First-principles data

r2SCAN meta-GGA predicts that NiCuAl4 in P4/mmm has an average volume per atom of 15.3 Å3/atom. r2SCAN meta-GGA gives Pd6P in I4/mmm an average volume per atom of 14.9 Å3/atom. When Pd6P (P21/c) is measured, the volume is 14.72 Å³/atom (diffraction). r2SCAN+D4 gives Zr4Si3Te5 in P-42m an average volume per atom of 24.0 Å3/atom. r2SCAN+rVV10 predicts that gunningite (ZnSO4·H2O) has an average volume per atom of 9.6 Å3/atom. Experiment gives it a volume of 9.83 Å³/atom (diffraction). r2SCAN meta-GGA gives Pb4PtTi3O12 in R3c an average volume per atom of 12.5 Å3/atom. DFT (PBEsol) gives NaSrMgAg in P4/nmm an average volume per atom of 29.9 Å3/atom. r2SCAN+rVV10 gives BiTiO3Cl in C2/m an average volume per atom of 15.8 Å3/atom. r2SCAN meta-GGA predicts that LiMgFe4P4 in P-3m1 has an average volume per atom of 15.8 Å3/atom. r2SCAN+rVV10 gives KLaBe3O5 in P3 an average volume per atom of 12.3 Å3/atom. r2SCAN meta-GGA gives half-Heusler HoNiSb an average volume per atom of 20.7 Å3/atom. Experiment gives it a volume of 20.74 Å³/atom (diffraction). DFT (PBE) gives Ca3Au in Pnma an average volume per atom of 33.1 Å3/atom. Experimentally, Ca3Au (Pnma) has a volume of 33.03 Å³/atom (diffraction). r2SCAN meta-GGA gives Ca(NH2)2 (calcium diamide) in I-42d an average volume per atom of 13.1 Å3/atom. r2SCAN meta-GGA gives Y3InO6 in Ia-3 an average volume per atom of 14.5 Å3/atom. r2SCAN+rVV10 gives Ca3NCl3 in Pm-3m an average volume per atom of 21.9 Å3/atom. r2SCAN meta-GGA predicts that ThRhGeSi2 in I4mm has an average volume per atom of 18.2 Å3/atom. r2SCAN+rVV10 gives I-Cu2WS4 in I-42m an average volume per atom of 21.0 Å3/atom. r2SCAN+rVV10 predicts that KLaPt4 in P63mc has an average volume per atom of 19.5 Å3/atom. r2SCAN meta-GGA predicts that Ni6Sn2Si in P-62m has an average volume per atom of 13.2 Å3/atom. r2SCAN meta-GGA predicts that BaNb2O3(PO4)2 in Cm has an average volume per atom of 14.6 Å3/atom. r2SCAN meta-GGA predicts that Cs2MgF4 in I4/mmm has an average volume per atom of 18.4 Å3/atom. r2SCAN meta-GGA gives LaNiSb2 in P4/nmm an average volume per atom of 24.6 Å3/atom. r2SCAN meta-GGA predicts that Sr2OsH6 in Fm-3m has an average volume per atom of 12.3 Å3/atom. r2SCAN+rVV10 gives La2RhPtH in Amm2 an average volume per atom of 19.7 Å3/atom. r2SCAN meta-GGA predicts that TlZnP3O9 in P-6c2 has an average volume per atom of 13.7 Å3/atom. Measurements on TlZnP3O9 (Pbcm) find a volume of 14.10 Å³/atom (diffraction).